Computed values

- Ga3B5N6Sb2 (Pm), at 7.5 GPa: r²SCAN computed energy gap 0.00 eV
- Co2PtAl4 (No. 44): HSE03 computed energy gap 0.00 eV
- Pt5Cu (No. 187): HISS computed energy gap 0.00 eV
- SrPbMgH6 (No. 156), applied [0001]–[1-100] shear of +3.6%: GGA-PBEsol computed energy gap 0.92 eV
- SrCuTeO6 (P312): GGA-PBEsol computed energy gap 0.00 eV
- MnFe3B4 (No. 8): HSE computed energy gap 0.00 eV
- PbHgSeTe (P3m1): r²SCAN computed energy gap 0.00 eV
- MoNiCu5 (No. 8), lattice fixed to that of CoNiCu5: HSE computed energy gap 0.00 eV
- Fe9Al2Pt (P-3m1): HSE computed energy gap 0.00 eV
- Pd4Ni (No. 166), spins antiparallel between neighbouring (11-20) planes: r²SCAN computed energy gap 0.00 eV
- CoCu6Al7 (P2/m), +1.5% biaxial strain in the (001) plane, other dimensions held: r2SCAN+rVV10 computed energy gap 0.00 eV
- Ta15Co (Cmmm): HSEsol computed energy gap 0.00 eV
- C30H12O4 (No. 2), external pressure of 2 GPa: r2SCAN+rVV10 computed energy gap 1.36 eV [measured: C30H12O4 (P-1): optical gap 2.2 eV (film, UV-vis absorption onset)]
- Pd2Au3CuIn3 (No. 189), external pressure of 5 GPa: HSE computed energy gap 0.00 eV
- AuTaBr6 (No. 148), external pressure of 8 GPa: RS-DDH computed energy gap 1.22 eV
- ordered Cd2Ge0.5Si0.5O4 (No. 10): PBE0-1/3 computed energy gap 3.93 eV